Computed values

r2SCAN+U run on Ag2MnPdF6 (P4/mmm) finished: maximum on-site magnetic moment = 4.11 μ_B, magnetization = 0.00 T, energy gain of the FM state over the most stable alternative spin configuration = -148 meV per magnetic atom
r2SCAN meta-GGA run on triclinic Cs4MnS5 (P-1) finished: maximum on-site magnetic moment = 4.10 μ_B, magnetization = 0.00 T, energy gain of the FM state over the most stable alternative spin configuration = -141 meV per magnetic atom
r2SCAN meta-GGA run on orthorhombic BO4PbV (Pnma) (remark: the magnetic order is undecided) finished: maximum on-site magnetic moment = 1.49 μ_B, magnetization = 0.00 T, energy gain of the FM state over the most stable alternative spin configuration = 0.0 meV per magnetic atom
r2SCAN+U run on orthorhombic CoNiO4Si (Imma) finished: maximum on-site magnetic moment = 2.61 μ_B, magnetization = 0.00 T, energy gain of the FM state over the most stable alternative spin configuration = -1 meV per magnetic atom
DFT (PBE) run on hexagonal Cl3Ti (P6322) finished: maximum on-site magnetic moment = 0.83 μ_B, magnetization = 0.13 T, absolute spin polarisation at the Fermi level = 100 %, energy gain of the FM state over the most stable alternative spin configuration = 38 meV per magnetic atom
r2SCAN meta-GGA run on cubic AuCV3 (Pm-3m) finished: maximum on-site magnetic moment = 0.98 μ_B, magnetization = 0.00 T, absolute spin polarisation at the Fermi level = 0.0 %, energy gain of the FM state over the most stable alternative spin configuration = -39 meV per magnetic atom
r2SCAN meta-GGA run on rhombohedral Ba4Cu3O12Te (R-3m) finished: maximum on-site magnetic moment = 0.91 μ_B, magnetization = 0.00 T, energy gain of the FM state over the most stable alternative spin configuration = -20 meV per magnetic atom
r2SCAN meta-GGA run on cubic BaIrMgO6Sr (F-43m) finished: maximum on-site magnetic moment = 1.10 μ_B, magnetization = 0.00 T, energy gain of the FM state over the most stable alternative spin configuration = -78 meV per magnetic atom
r2SCAN meta-GGA run on tetragonal GdRuSi (P4/nmm) finished: maximum on-site magnetic moment = 7.23 μ_B, magnetization = 1.53 T, absolute spin polarisation at the Fermi level = 2 %, energy gain of the FM state over the most stable alternative spin configuration = 25 meV per magnetic atom; vs experiment: saturation moment per atom 2.133 μB (magnetization)
DFT (PBE) run on orthorhombic CrO5ScZr (Cmc21) finished: maximum on-site magnetic moment = 2.36 μ_B, magnetization = 0.34 T, energy gain of the FM state over the most stable alternative spin configuration = 0.0 meV per magnetic atom
r2SCAN meta-GGA run on rhombohedral IO6Ru (R-3) finished: maximum on-site magnetic moment = 1.39 μ_B, magnetization = 0.00 T, energy gain of the FM state over the most stable alternative spin configuration = -53 meV per magnetic atom
r2SCAN+U run on orthorhombic CsF7Fe2 (Immm) finished: maximum on-site magnetic moment = 4.03 μ_B, magnetization = 0.00 T, energy gain of the FM state over the most stable alternative spin configuration = -127 meV per magnetic atom
r2SCAN+U run on monoclinic Cr2F6Rb (C2/m) (remark: the magnetic order is undecided) finished: maximum on-site magnetic moment = 3.11 μ_B, magnetization = 0.33 T, energy gain of the FM state over the most stable alternative spin configuration = -5 meV per magnetic atom
r2SCAN+U run on triclinic O9V8 (P-1) finished: maximum on-site magnetic moment = 2.12 μ_B, magnetization = 0.00 T, energy gain of the FM state over the most stable alternative spin configuration = -238 meV per magnetic atom
r2SCAN meta-GGA run on AgPb2(PO4)2 (P-1) finished: maximum on-site magnetic moment = 0.45 μ_B, magnetization = 0.00 T, energy gain of the FM state over the most stable alternative spin configuration = -28 meV per magnetic atom
r2SCAN+U run on Mn2OF2 (Cc) finished: maximum on-site magnetic moment = 4.10 μ_B, magnetization = 0.00 T, energy gain of the FM state over the most stable alternative spin configuration = -61.6 meV per magnetic atom
r2SCAN+U run on monoclinic CoO8Re2 (Cm) finished: maximum on-site magnetic moment = 2.55 μ_B, magnetization = 0.00 T, energy gain of the FM state over the most stable alternative spin configuration = -1 meV per magnetic atom; vs experiment: CoO8Re2 (P-3m1): saturation moment per atom 0.1818 μB (powder, 2 K, VSM M-H curve to 9 T)
r2SCAN meta-GGA run on tetragonal BaCo2Se4 (I4/m) finished: maximum on-site magnetic moment = 1.84 μ_B, magnetization = 0.00 T, absolute spin polarisation at the Fermi level = 0.0 %, energy gain of the FM state over the most stable alternative spin configuration = -168 meV per magnetic atom
r2SCAN meta-GGA run on Mg2FeSb2 (I-42d) finished: maximum on-site magnetic moment = 3.23 μ_B, magnetization = 0.00 T, energy gain of the FM state over the most stable alternative spin configuration = -111 meV per magnetic atom
r2SCAN meta-GGA run on CuMnO(SO4) (C2/m) finished: maximum on-site magnetic moment = 4.10 μ_B, magnetization = 0.51 T, energy gain of the FM state over the most stable alternative spin configuration = 8 meV per magnetic atom
r2SCAN meta-GGA run on tetragonal C2CoFeSc2 (P42/mcm) finished: maximum on-site magnetic moment = 1.79 μ_B, magnetization = 0.00 T, absolute spin polarisation at the Fermi level = 0.0 %, energy gain of the FM state over the most stable alternative spin configuration = -164 meV per magnetic atom
r2SCAN+rVV10 run on orthorhombic MnI2·2H2O (Imm2) finished: maximum on-site magnetic moment = 4.06 μ_B, magnetization = 0.00 T, energy gain of the FM state over the most stable alternative spin configuration = -31 meV per magnetic atom
r2SCAN meta-GGA run on U2TaC3 (R-3m) finished: maximum on-site magnetic moment = 1.21 μ_B, magnetization = 0.00 T, absolute spin polarisation at the Fermi level = 0.0 %, energy gain of the FM state over the most stable alternative spin configuration = -11.3 meV per magnetic atom
r2SCAN meta-GGA run on cubic Ba2O6PdW (Fm-3m) finished: maximum on-site magnetic moment = 1.27 μ_B, magnetization = 0.00 T, energy gain of the FM state over the most stable alternative spin configuration = -97.5 meV per magnetic atom
r2SCAN+rVV10 run on monoclinic FeH4NS2 (C2/m) finished: maximum on-site magnetic moment = 3.22 μ_B, magnetization = 0.00 T, energy gain of the FM state over the most stable alternative spin configuration = -562 meV per magnetic atom
r2SCAN+U run on LiCrVF6 (P-31c) finished: maximum on-site magnetic moment = 2.48 μ_B, magnetization = 0.72 T, energy gain of the FM state over the most stable alternative spin configuration = 6 meV per magnetic atom
r2SCAN+U run on NiFeF6 (P-1) finished: maximum on-site magnetic moment = 3.98 μ_B, magnetization = 0.00 T, energy gain of the FM state over the most stable alternative spin configuration = -33.6 meV per magnetic atom
r2SCAN meta-GGA run on monoclinic IrO3Rb2 (P21/m) (remark: the magnetic order is undecided) finished: maximum on-site magnetic moment = 0.35 μ_B, magnetization = 0.00 T, energy gain of the FM state over the most stable alternative spin configuration = -1 meV per magnetic atom
r2SCAN meta-GGA run on tetragonal Ga6Np (P4/nbm) finished: maximum on-site magnetic moment = 3.80 μ_B, magnetization = 0.00 T, absolute spin polarisation at the Fermi level = 0.0 %, energy gain of the FM state over the most stable alternative spin configuration = -13 meV per magnetic atom
r2SCAN meta-GGA run on orthorhombic ordered Na0.5Li0.5EuAs (Ibam) finished: maximum on-site magnetic moment = 6.87 μ_B, magnetization = 1.12 T, absolute spin polarisation at the Fermi level = 100 %, energy gain of the FM state over the most stable alternative spin configuration = 1 meV per magnetic atom
r2SCAN meta-GGA run on HfRh3C (Pm-3m) finished: maximum on-site magnetic moment = 0.07 μ_B, magnetization = 0.06 T, absolute spin polarisation at the Fermi level = 9 %, energy gain of the FM state over the most stable alternative spin configuration = 1 meV per magnetic atom
r2SCAN meta-GGA run on tetragonal AlAsCa2FeO3 (P4/nmm) finished: maximum on-site magnetic moment = 2.76 μ_B, magnetization = 0.00 T, absolute spin polarisation at the Fermi level = 0.0 %, energy gain of the FM state over the most stable alternative spin configuration = -158 meV per magnetic atom